First-principles data

- rock-salt TlBr [Fm-3m]: DFT-PBE Poisson's ratio (Voigt–Reuss–Hill average) 0.323, polycrystalline longitudinal sound velocity 2.025 km s⁻¹, transverse elastic wave velocity in the polycrystal 1.035 km s⁻¹, Debye temperature Θ<sub>D</sub> from the average sound velocity 102.0 K [experimental value: TlBr (CsCl type, Pm-3m): longitudinal speed of sound = 2.133 km/s (single crystal, 293 K, Hill average of single-crystal constants, ultrasonic pulse), transverse speed of sound = 1.096 km/s (single crystal, 298 K, Hill average of single-crystal constants, ultrasonic pulse), Debye temperature = 115.6 K (single crystal, 298 K, from elastic constants, Hill average of single-crystal constants, ultrasonic pulse); TlBr (Pm-3m): Poisson's ratio = 0.33]
- CsAu [Pm-3m]: DFT-PBEsol Poisson's ratio (Voigt–Reuss–Hill average) 0.273, polycrystalline longitudinal sound velocity 1.858 km s⁻¹, transverse elastic wave velocity in the polycrystal 1.038 km s⁻¹, Debye temperature Θ<sub>D</sub> from the average sound velocity 104.5 K [experimental value: Debye temperature = 72 K (CsCl type, 4.2 K, from recoil-free fraction relative to metallic Au, at 1 bar, 197Au Mössbauer spectroscopy)]
- cubic boron nitride, +1% (111) biaxial strain: DFT-PBEsol Poisson's ratio (Voigt–Reuss–Hill average) 0.113, polycrystalline longitudinal sound velocity 15.80 km s⁻¹, transverse elastic wave velocity in the polycrystal 10.44 km s⁻¹, Debye temperature Θ<sub>D</sub> from the average sound velocity 1874 K [experimental value: BN (cubic, F-43m): Poisson's ratio = 0.121 (298 K, isotropic aggregate average from single-crystal elastic constants); unstrained BN (zinc blende, F-43m): longitudinal speed of sound = 16000 m/s (orientational average, inelastic X-ray scattering), transverse speed of sound = 11200 m/s (orientational average, inelastic X-ray scattering); unstrained BN (zincblende, F-43m): Debye temperature = 1700 K]
- aluminum antimonide, under 2 GPa: DFT-PBEsol Poisson's ratio (Voigt–Reuss–Hill average) 0.297, polycrystalline longitudinal sound velocity 4.809 km s⁻¹, transverse elastic wave velocity in the polycrystal 2.586 km s⁻¹, Debye temperature Θ<sub>D</sub> from the average sound velocity 282.5 K [experimental value: AlSb (F-43m) at ambient pressure: Poisson's ratio = 0.268 (isotropic average of measured elastic constants), longitudinal speed of sound = 4.91 km/s, transverse speed of sound = 2.84 km/s, Debye temperature = 292 K]
- antifluorite sodium sulfide [Fm-3m], under 1.5 GPa: DFT-PBEsol Poisson's ratio (Voigt–Reuss–Hill average) 0.272, polycrystalline longitudinal sound velocity 5.591 km s⁻¹, transverse elastic wave velocity in the polycrystal 3.131 km s⁻¹, Debye temperature Θ<sub>D</sub> from the average sound velocity 370.6 K
- cubic K3Bi [Fm-3m]: DFT-PBEsol Poisson's ratio (Voigt–Reuss–Hill average) 0.277
- NaCl-type barium oxide: DFT-PBEsol Poisson's ratio (Voigt–Reuss–Hill average) 0.292, polycrystalline longitudinal sound velocity 4.565 km s⁻¹, transverse elastic wave velocity in the polycrystal 2.473 km s⁻¹, Debye temperature Θ<sub>D</sub> from the average sound velocity 299.3 K [experimental value: Poisson's ratio = 0.297 (isotropic average of measured elastic constants), longitudinal speed of sound = 4.528 km/s (rock salt, 296 K, adiabatic, Hill average of single-crystal constants, ultrasonic pulse), transverse speed of sound = 2.43 km/s (rock salt, 298 K, adiabatic, Hill average of single-crystal constants, ultrasonic pulse), Debye temperature = 290.9 K (rock salt, 298 K, from elastic constants, Hill average of single-crystal elastic constants, ultrasonic pulse)]
- fluorite cadmium fluoride: DFT-PBEsol Poisson's ratio (Voigt–Reuss–Hill average) 0.368, polycrystalline longitudinal sound velocity 4.857 km s⁻¹, transverse elastic wave velocity in the polycrystal 2.217 km s⁻¹, Debye temperature Θ<sub>D</sub> from the average sound velocity 315.9 K [experimental value: Poisson's ratio = 0.36 (fluorite, 295 K, Hill average of single-crystal constants, ultrasonic pulse), longitudinal speed of sound = 4.829 km/s (fluorite, 295 K, Hill average of single-crystal constants, ultrasonic pulse), transverse speed of sound = 2.274 km/s (fluorite, 295 K, Hill average of single-crystal constants, ultrasonic pulse), Debye temperature = 321.9 K (fluorite, 295 K, from elastic constants, Hill average of single-crystal constants, ultrasonic pulse)]
- rock-salt potassium bromide: DFT (LDA) Poisson's ratio (Voigt–Reuss–Hill average) 0.295, polycrystalline longitudinal sound velocity 3.309 km s⁻¹, transverse elastic wave velocity in the polycrystal 1.784 km s⁻¹, Debye temperature Θ<sub>D</sub> from the average sound velocity 186.2 K [experimental value: Poisson's ratio = 0.3 (rocksalt), longitudinal speed of sound = 3.051 km/s (rock salt, single crystal, 300 K, Hill average of single-crystal constants, ultrasonic pulse), transverse speed of sound = 1.7 km/s (at 298 K), Debye temperature = 180 K (calorimetric, fit at T near theta/2)]
- AlBN<sub>2</sub> [P-4m2], +4.5% [001]/[100] shear strain: DFT-PBEsol Poisson's ratio (Voigt–Reuss–Hill average) 0.223, polycrystalline longitudinal sound velocity 12.21 km s⁻¹, transverse elastic wave velocity in the polycrystal 7.289 km s⁻¹, Debye temperature Θ<sub>D</sub> from the average sound velocity 1200 K
- KTaS3 [Pm-3m]: r²SCAN+rVV10 Poisson's ratio (Voigt–Reuss–Hill average) 0.272, polycrystalline longitudinal sound velocity 5.819 km s⁻¹, transverse elastic wave velocity in the polycrystal 3.256 km s⁻¹, Debye temperature Θ<sub>D</sub> from the average sound velocity 382.1 K
- B1 calcium telluride: DFT (LDA) Poisson's ratio (Voigt–Reuss–Hill average) 0.243, polycrystalline longitudinal sound velocity 4.192 km s⁻¹, transverse elastic wave velocity in the polycrystal 2.442 km s⁻¹, Debye temperature Θ<sub>D</sub> from the average sound velocity 259.3 K
- zinc-blende BP [F-43m], -0.75% biaxial strain in the (110) plane: DFT-PBEsol Poisson's ratio (Voigt–Reuss–Hill average) 0.144, polycrystalline longitudinal sound velocity 11.45 km s⁻¹, transverse elastic wave velocity in the polycrystal 7.389 km s⁻¹, Debye temperature Θ<sub>D</sub> from the average sound velocity 1073 K [experimental value: unstrained BP (F-43m): Poisson's ratio = 0.19; unstrained BP (sphalerite, F-43m): Debye temperature = 980 K (approximate, low-temperature form)]
- PtCu3 [Pm-3m]: DFT-PBEsol Poisson's ratio (Voigt–Reuss–Hill average) 0.352, polycrystalline longitudinal sound velocity 4.679 km s⁻¹, transverse elastic wave velocity in the polycrystal 2.235 km s⁻¹, Debye temperature Θ<sub>D</sub> from the average sound velocity 323.7 K
- half-Heusler magnesium silver antimonide, under 6 GPa: DFT-PBEsol Poisson's ratio (Voigt–Reuss–Hill average) 0.375, polycrystalline longitudinal sound velocity 4.396 km s⁻¹, transverse elastic wave velocity in the polycrystal 1.967 km s⁻¹, Debye temperature Θ<sub>D</sub> from the average sound velocity 239.7 K, Fermi velocity averaged over the Fermi surface 7.606 10⁵ m/s [experimental value: MgAgSb (I-4c2) at ambient pressure: transverse speed of sound = 1.715 km/s; MgAgSb (phase not stated) at ambient pressure: longitudinal speed of sound = 3.708 km/s (polycrystal)]
- gallium phosphide, -1.6% (001) biaxial strain: DFT-PBEsol Poisson's ratio (Voigt–Reuss–Hill average) 0.257, polycrystalline longitudinal sound velocity 6.215 km s⁻¹, transverse elastic wave velocity in the polycrystal 3.553 km s⁻¹, Debye temperature Θ<sub>D</sub> from the average sound velocity 435.0 K [experimental value: unstrained GaP (F-43m): Poisson's ratio = 0.31 (single crystal), longitudinal speed of sound = 6.32 km/s (298 K), transverse speed of sound = 3.75 km/s; unstrained GaP (sphalerite, F-43m): Debye temperature = 446 K]